iron gallium germanide Fe$_{6}$GaGe (P4/mmm) by TM => formation energy -0.21 eV per atom
CuAu-ordered InGaP2 (P-4m2), +2.4% biaxial strain in the (001) plane by DFT (PBEsol) => m$_{e}$* 0.07 m₀ [experiment: InGaP2 (alloy, F-43m): electron mass 0.092 m_e (film, optically detected cyclotron resonance)]
strontium nickel silicide Sr$_{2}$Ni$_{4}$Si$_{3}$ (I-4m2), fixed Sr$_{2}$Pt$_{4}$Si$_{3}$ cell by r2SCAN meta-GGA (remark: doubtful) => D(E) averaged from about 0.2 eV below to about 0.2 eV above E$_{F}$ 0.595 states/eV per atom
D022 VAl$_{3}$, shear strain of +2.4% between the [100] and [001] directions by WC => reflectance R at λ = 589 nm 55.13 %, index of refraction at 589 nm 5.192, 589 nm extinction coefficient 2.819, index of refraction at 193 nm 0.859, 193 nm extinction coefficient 3.141
TaI3Br (C2/m) by DFT-LDA (remark: without LO-TO splitting) => highest Γ-point phonon frequency 246 cm⁻¹
chalcopyrite CdGeP2 (I-42d) by HSEsol => computed lowest direct bandgap 1.601 eV [experiment: band gap 1.8 eV]
Sr$_{2}$La$_{2}$NiW$_{2}$O$_{12}$ (R-3m), pressurized to 20 GPa by TASK => maximum site-projected spin moment 1.632 μB [experiment: Sr2La2NiW2O12 (R-3) at ambient pressure: ordered moment 1.84 μB (for Ni, 1.7 K, neutron powder diffraction)]
C$_{8}$H$_{10}$O$_{4}$ (P2$_{1}$) by HSE06+D3 => computed VBM–CBM gap 6.70 eV
C6H8B2O4 (P-1) by HSE06+D3(BJ) => computed VBM–CBM gap 4.13 eV
W$_{2}$Sn$_{3}$S$_{2}$Se$_{8}$ (P3m1) by r2SCAN meta-GGA => D(E) averaged from about 0.4 eV below to about 0.4 eV above E$_{F}$ 0.253 states/eV per atom
As$_{2}$Te$_{3}$, 2D form by r2SCAN meta-GGA => E$_{vac}$ − E$_{VBM}$ 4.83 eV
C$_{6}$Cl$_{8}$O$_{4}$ (P-1), pressurized to 3 GPa by DD-r2SCANH => computed VBM–CBM gap 4.87 eV